Computed values

o-HfO₂ (No. 29); RPBE; V/N 11.5 Å³/atom [expt.: HfO2 (P21/c): volume 11.53 Å³/atom (diffraction)]